DFT results

crystal; space group; system; experiment; functional; remark; result
MgZnSe2; P3m1, #156; -; -; PBEsol+D3; without LO-TO splitting; highest-frequency Γ mode without LO–TO splitting 312 cm^-1
ScRhSn; Pnma, #62; -; -; MACE-MPA-0 (machine-learned potential); -; bulk modulus B 107 GPa
MgHf4N5; Immm, #71; -; -; GGA-PBEsol; -; frequency of the lowest Γ-point optical mode (negative values denote imaginary frequencies) 105.5 cm^-1
D023 MnPd3; I4/mmm, #139; -3% biaxial strain in the (001) plane; MnPd3 (I4/mmm): ordered moment = 4 μB (for Mn, give or take 0.2, by neutron diffraction, on a polycrystal); r²SCAN; -; "D(E) averaged from about 0.2 eV below to about 0.2 eV above EF 0.658 states/eV per atom; electron spin polarization in an energy window around EF -23.21 %; largest local magnetic moment (spin contribution) 4.170 Bohr magnetons; E(ε) − E(0) 13.31 meV/atom; avg. in-plane stress (+ = tension) -5.515 GPa"
Mn4Ru3Al; Immm, #71; on the lattice of Mn4Fe3Al; -; GGA-PBEsol; -; "mean distance to the closest neighbouring atom 2.377 angstrom; average distance from the Ru site to its 14 nearest neighbors 2.593 angstrom"
Cr2Ru; P-3m1, #164; -; -; vdW-DF; doubtful: it includes the strain energy of another functional's geometry; enthalpy of formation 0.13 eV atom⁻¹
Lu2O3; Cmcm, #63; -1% biaxial strain in the (010) plane; -; r²SCAN; -; "median optical transition energy E_med 9.539 eV; E(ε) − E(0) 3.189 meV/atom; avg. in-plane stress (+ = tension) -3.427 GPa"
Hg5ZnSTe5; P3m1, #156; -; -; r2SCAN+rVV10; -; atomic volume 32.0 A^3/atom
Mg2RuAl; P63/mmc, #194; -; -; WC; -; D(E) averaged from about 0.2 eV below to about 0.2 eV above EF 0.491 states/eV per atom
LaLi3Al2; P6/mmm, #191; +1% uniaxial strain along [11-20], other dimensions held; -; GGA-PBEsol; -; calculated electronic band gap 0.00 eV
Al5BNP3As2; Pm, #6; -; -; HSE; -; calculated electronic band gap 0.62 eV
Hf7AlC2N2; Pmm2, #25; -; -; LAK; -; calculated electronic band gap 0.00 eV
Zr2PtS4Se2; Cm, #8; -; -; MVS; -; calculated smallest direct gap 1.373 eV
K2Li2RhO4; C2/m, #12; -; -; SevenNet-l3i5 (machine-learned potential); -; frequency of the lowest Γ-point optical mode (negative values denote imaginary frequencies) 78.08 cm^-1
Fr3K2AgSbP; R3m, #160; -; -; HSE; -; calculated smallest direct gap 1.591 eV
Ti4Ir2Co4NiPtAl4; I-42m, #121; +2% uniaxial strain along [001]; -; BEEF-vdW; -; "D(E) averaged from about 0.4 eV below to about 0.4 eV above EF 0.578 states/eV per atom; electron spin polarization in an energy window around EF 25.12 %; largest local magnetic moment (spin contribution) 0.999 Bohr magnetons"
CaV2O6; C2/m, #12; +1.2% biaxial strain in the (001) plane; -; SevenNet-0 (machine-learned potential); doubtful: it relaxed to a cell whose proportions differ from the given one's by over 8%; "E(ε) − E(0) 0.988 meV/atom; avg. in-plane stress (+ = tension) 0.810 GPa"
KZnSbBr2Cl4; C2, #5; -; -; GGA-PBEsol; -; atomic volume 30.3 A^3/atom
Sr4Hf3RuO12; P4/mmm; -; -; BEEF-vdW; -; total magnetic moment per atom 0.00 μB/atom
Fe4Pt3Mn; Pmmm; -; -; MACE-MPA-0 (machine-learned potential); -; enthalpy of formation -0.16 eV atom⁻¹
NbC; P-6m2, #187; +1.6% uniaxial strain along [0001]; unstrained NbC (phase not stated): band gap = 0 eV (a metal, no gap); HSE12; -; calculated electronic band gap 0.00 eV
L12 Ni3Fe; -; -; a = 3.552 Å (ordered Cu3Au type); r²SCAN; -; "lattice parameter a 3.514 angstrom; volumetric mass density 8.876 g cm⁻³; mean distance to the closest neighbouring atom 2.485 angstrom; d_min(Ni–any atom) 2.485 angstrom"
Hf2FeCo6; C2/m, #12; +1% biaxial strain in the (010) plane; -; GGA-PBEsol; -; total magnetic moment per atom 0.87 μB/atom
KCdFBrCl; P1, #1; -; -; GGA-PBEsol; -; energy difference ΔE with respect to the Pm arrangement having 57% dissimilar-atom pairs -0.057 meV/atom
FePt12In3; P4/mmm, #123; -; -; r²SCAN; -; atomic volume 15.8 A^3/atom
MnCoAl; I4mm; on the lattice of MnCoGa; -; r²SCAN; doubtful; orbital part of the moment on the most strongly magnetic element 0.016 Bohr magnetons
Ni5Mn2Sb; I4/mmm, #139; -; -; OFR2; doubtful: it includes the strain energy of another functional's geometry; enthalpy of formation -0.16 eV atom⁻¹
Zn2TiTe4; I-42m, #121; -; -; DFT-LDA; doubtful: the gap is so narrow that the bands may be inverted; average electron effective mass 0.39 m0
Ta5Cr4; I4/mmm, #139; -2% biaxial strain in the (110) plane; -; r2SCAN-L; -; calculated electronic band gap 0.00 eV
MoReIrGe; F-43m, #216; -; -; PET-OMat-S (machine-learned potential); -; enthalpy of formation 0.24 eV atom⁻¹
AgGaSO; P1, #1; P1 order with 60% unlike pairs; -; r²SCAN; -; average electron effective mass 0.20 m0
Sr4GeS5; I4/m, #87; -; -; r²SCAN; -; calculated smallest direct gap 2.102 eV